Simulation summary

We ran r2SCAN+D3(BJ) on a 2D slab of InGaSSe2 (R3m, rhombohedral) (1-layer slab) and found that its computed minimum vertical band gap is 0.904 eV.

When the (100) CrP2 surface (C2/m, monoclinic) (10.6 Å thick film) is calculated with HSE03 (remark: doubtful: it includes the strain energy of another functional's geometry), the E_surf is 1.69 J m⁻².

When a substitutional Nb impurity at the Mg site in Mg2Si (Fm-3m, cubic) (with 2.5% niobium) is calculated with r2SCAN+rVV10 (remark: doubtful: the moment doesn't fit the electron count, so bands are partly filled on this k-mesh), the M_tot per cell is 2.039 Bohr magnetons and the highest spin moment of any atom is 1.212 Bohr magnetons.

We ran DFT (PBEsol) on a substitutional Bi impurity at the Se site (site 1 of 2) in ordered PbS0.625Se0.375 (P-1, triclinic) (1 out of 6) and found that its unit-cell edge length a is 4.233 Å, its b is 9.478 Å, its unit cell dimension c is 11.22 Å, its mean dopant-site bond length (CN = 6) is 3.103 Å and its volumetric strain based on volume per atom is 0.543 %.

We ran r2SCAN+D3(BJ) on a substitutional Bi impurity at the Se site (site 1 of 6) in MgCd2Se3 (P1, triclinic) (1 out of 12) (remark: doubtful: the moment doesn't fit the electron count, so bands are partly filled on this k-mesh) and found that its M_tot per cell is 0.778 Bohr magnetons and its highest spin moment of any atom is 0.258 Bohr magnetons.

We ran EAM (force field) on Co3Pt2Ni4 (C2/m, monoclinic) (remark: without LO-TO splitting) and found that its ω_max(Γ) is 286 cm-1.

When ordered Y2Si2.5Ge0.5 (C2/m, monoclinic) is calculated with PET-OMAD-S (machine-learned potential), the polycrystalline transverse sound velocity is 3.428 km/s and the θ_D from the mean sound velocity is 418.0 K.

We ran DFT (r2SCAN) on a substitutional Fe impurity at the Mn site in Na2MnTeO6 (R3, rhombohedral) (1 out of 4) (remark: doubtful) and found that its substitutional energy is 2.48 eV.

When L12 NbRu3 is calculated with hybrid DFT (HSE06), the electronic density of states near the Fermi level (within about 0.4 eV) is 0.862 states/eV per atom.

We ran OFR2 on L12 MnPt3 (Pm-3m, cubic) and found that its electronic density of states near the Fermi level (within about 0.4 eV) is 0.793 states/eV per atom, its spin polarization around the Fermi energy is 28.03 % and its highest spin moment of any atom is 3.831 Bohr magnetons. Measurements on MnPt3 (Pm-3m) find an ordered moment of 3.72 μB (for Mn, Mn site, incompletely ordered alloy, polarized neutron diffraction).

We ran PBEsol+DMFT on a neutral native B interstitial in FeAl2B2 (P4/mbm, tetragonal) (40 atoms/cell) and found that its largest persistent d-electron local moment in the paramagnet is 0.334 Bohr magnetons and its highest instantaneous on-site magnetic moment of the d electrons is 1.656 Bohr magnetons.

We ran r2SCAN+SOC on MgLa2YO (P4/mmm, tetragonal) and found that its electronic density of states near the Fermi level (within about 0.4 eV) is 0.805 states/eV per atom.

We ran HISS on the (10-10) surface of IrAlF6 (R-3) (4.3 Å film) and found that its VBM depth below vacuum is 9.37 eV.

We ran r2SCAN+rVV10 on La3Ni7Cu2 (C2/m) and found that its electronic density of states near the Fermi level (within about 0.4 eV) is 0.631 states/eV per atom.

When a substitutional Au impurity at the vanadium site in spinel Mg2VO4 (1 out of 4) is calculated with DFT (PBEsol), the unit-cell edge length a is 8.459 Å, the mean dopant-site bond length (CN = 4) is 2.150 Å and the volumetric strain based on volume per atom is 4.801 %.

We ran MACE-MPA-0 (machine-learned potential) on Sr2Cu3S5 (Immm) and found that its volume per atom is 20.7 Å³ per atom.

When a neutral Y vacancy in YPd7 (Fm-3m) (32-atom cell) is calculated with optPBE-vdW (remark: doubtful), the electronic density of states near the Fermi level (within about 0.4 eV) is 1.199 states/eV per atom.

We ran DFT (PBEsol) on a film, in (11-20) orientation, of BaSrPtSi (~11 Å thick, indexed on the ordered crystal's axes, outermost Ba replaced by K) and found that its electronic density of states near the Fermi level (within about 0.2 eV) is 0.756 states/eV per atom.

We ran DFT (LDA) on Ta2NiAl3 (P6_3/mmc, hexagonal) (remark: doubtful: it includes the strain energy of another functional's geometry) and found that its enthalpy of formation is -0.48 eV per atom.

When a neutral C vacancy in Fe3ZnC (Pm-3m, cubic) (35 atoms/cell) is calculated with DFT (PBEsol), the electronic density of states near the Fermi level (within about 0.4 eV) is 0.813 states/eV per atom, the spin polarization around the Fermi energy is -51.66 %, the M_tot per cell is 32.47 Bohr magnetons and the highest spin moment of any atom is 1.911 Bohr magnetons.

When TiTa3RuCo7 (R3m) is calculated with PBEsol+DMFT, the largest persistent d-electron local moment in the paramagnet is 0.294 Bohr magnetons and the highest instantaneous on-site magnetic moment of the d electrons is 1.615 Bohr magnetons.

We ran DFT (PBEsol) on the (100) surface of Ta2Nb (I4/mmm) (9.8 Å film) and found that its E_surf is 2.69 J m⁻².

We ran SOGGA11-X on Ga substituting for Ta in ferroelectric LiTaO3 (R3c) (12.5% Ga) (remark: doubtful) and found that its computed maximum gap around the Fermi energy is 3.319 eV. In the lab, undoped LiTaO3 (R3c) shows a band gap of 4.71 eV (UV absorption edge).

When ordered Sn0.5Ge0.25Si0.25 (Ama2, orthorhombic) is calculated with r2SCAN+SOC, the electronic density of states near the Fermi level (within about 0.4 eV) is 0.101 states/eV per atom.